Calculated properties

rhombohedral SnMn3Nb2 in No. 166 by PBEsol -> V/N 14.5 Å3/atom
tetragonal MnLuNO in No. 123 by r²SCAN (remark: not the ground state) -> formation energy per atom -2.00 eV atom⁻¹
NaCaScF6 in P3 by PBEsol -> lowest ω_opt(Γ) (< 0 if imaginary) 61.86 cm⁻¹, direction-averaged optical dielectric constant 2.580, directionally averaged long-wavelength refractive index 1.606, Δn (ne − no) 0.041
Cu3Ti-type SnCu3 by r2SCAN-L -> DOS near EF (about ±0.2 eV) 0.266 states/eV per atom
rhombohedral GaCdAsS in No. 160, +2% (0001) biaxial strain, out-of-plane dimension fixed by HSE06 -> calculated minimum direct band gap 1.190 eV
L12 Pd3V, uniaxial strain ε = +0.75% along [111] by PET-OMat-S (machine-learned potential) (remark: not the ground state) -> V/N 14.8 Å3/atom; vs measured: unstrained Pd3V (I4/mmm): volume = 14.34 Å³/atom (diffraction)
orthorhombic Pb3BaSe4 in No. 65 by r²SCAN (remark: doubtful) -> direction-averaged optical dielectric constant 11.54, directionally averaged long-wavelength refractive index 3.397
triclinic MoNbW8 in No. 2, -4.5% (001) biaxial strain, out-of-plane dimension fixed by LDA (remark: doubtful) -> DOS near EF (about ±0.2 eV) 0.448 states/eV per atom
trigonal Al7Zn2 in No. 162 by HISS -> calculated band gap Eg 0.00 eV
rhombohedral Ag2CaGe in No. 166 by HSE06 -> calculated band gap Eg 0.00 eV
monoclinic Sn2Se3 (tin sesquiselenide) in No. 12 by HSE06 -> DOS near EF (about ±0.4 eV) 0.395 states/eV per atom
tetragonal Ir2Zr2La in No. 139 by PBEsol -> resistivity ρ at 300 K 33.4 micro-ohm cm
rhombohedral ordered In0.5Al0.5Sb in No. 160, +1.6% strain along [11-20], no Poisson relaxation by PET-OMAD-S (machine-learned potential) -> strain energy per atom 2.045 meV/atom, uniaxial stress σ (positive in tension) 1.281 GPa
tetragonal ordered Sn0.5Ge0.4Si0.1 in No. 82 by GAM -> formation energy per atom 0.07 eV atom⁻¹
CdCN2 in R-3m by PBEsol -> lowest ω_opt(Γ) (< 0 if imaginary) 192.9 cm⁻¹, Tr(κL)/3 at room temperature 6.487 W/mK, in-plane (⊥ c) lattice thermal conductivity at room temperature 5.645 W/mK, lattice contribution to the c-axis thermal conductivity at room temperature 8.169 W/mK, direction-averaged lattice contribution to the thermal conductivity at room temperature with every element isotopically pure 6.537 W/mK
half-Heusler RuTaSb, uniaxial strain ε = +1.2% along [001] by DD-RSH-CAM -> calculated band gap Eg 1.05 eV
rock-salt strontium oxide in No. 225, uniaxial strain ε = -2.4% along [111] by M05 -> calculated band gap Eg 6.01 eV; vs measured: unstrained SrO (rocksalt, Fm-3m): band gap = 6.1 eV (powder, O K-edge XES and XAS)
monoclinic AuAg3Nb in No. 8 by vdW-DF2 -> V/N 19.7 Å3/atom
monoclinic ScNbO4 (scandium niobate) in No. 12 by PET-OMat-S+D3(BJ) (machine-learned potential) -> bulk modulus B 154 GPa
monoclinic Sn2S3 (tin sesquisulfide) in No. 12 by LDA -> V/N 21.6 Å3/atom; vs measured: Sn2S3 (Pnma): volume = 23.28 Å³/atom (diffraction)
YPd3Ga4 in P4/mmm by PBEsol (remark: without LO-TO splitting) -> ω_max(Γ) 222 cm⁻¹
rhombohedral LaBr2I in No. 166 by LDA -> V/N 31.5 Å3/atom
IrRhCdIn in F-43m by HSE06 -> stiffness matrix element C44 105.4 GPa, νH 0.311, polycrystalline longitudinal elastic wave velocity vl 4.607 km s⁻¹, transverse sound velocity vt of the polycrystalline aggregate 2.415 km s⁻¹, Debye temperature from elastic wave velocities 316.8 K
SrHfO3 in R-3, +1% biaxial strain in the (0001) plane by r²SCAN -> strain energy per atom 2.791 meV/atom, ⟨σ∥⟩ (tension positive) 2.997 GPa
rhombohedral NbZrC2 in No. 166 by PBEsol -> basal-plane ρe-ph at room temperature 20.07 micro-ohm cm, c-axis resistivity due to electron-phonon scattering at room temperature 17.24 micro-ohm cm, total EPC strength λ 0.543, electronic mean free path at room temperature 5.983 nm; vs measured: Zr0.5Nb0.5C (alloy, Fm-3m): resistivity = 68 μΩ cm (before irradiation)
Ga5P4Sb in I-4 by PET-OMat-S (machine-learned potential) -> stiffness matrix element C44 56.38 GPa, νH 0.226, empirically estimated Vickers hardness 6.697 GPa, polycrystalline longitudinal elastic wave velocity vl 5.334 km s⁻¹, transverse sound velocity vt of the polycrystalline aggregate 3.174 km s⁻¹, Debye temperature from elastic wave velocities 371.0 K
trigonal Te (tellurium) in No. 152 by PET-OMat-S (machine-learned potential) (remark: without LO-TO splitting) -> ω_max(Γ) 134 cm⁻¹; vs measured: highest zone-centre phonon = 141 cm⁻¹ (Raman at room temperature)
tetragonal AlAuCa in No. 129 by r²SCAN -> DOS near EF (about ±0.2 eV) 0.474 states/eV per atom, ħω_p (directional average) 5.409 eV, intraband plasma frequency ωp (E ∥ ab) 6.354 eV, ωp ∥ c 2.648 eV, bulk resistivity × MFP, directional mean 12.72 10⁻¹⁶ Ω m², product of resistivity and electron mean free path in the ab plane 9.436 10⁻¹⁶ Ω m²
MgLaCuP2 in Cm by r²SCAN -> V/N 20.6 Å3/atom
trigonal GaAl3N3Bi in No. 156 by r2SCAN+rVV10 -> formation energy per atom -1.02 eV atom⁻¹
trigonal MoVN2 in No. 149 by HSE06 -> V/N 9.1 Å3/atom
SrAgP in P-6m2 by PBEsol -> V/N 22.8 Å3/atom; vs measured: SrAgP (P63/mmc): volume = 23.09 Å³/atom (diffraction)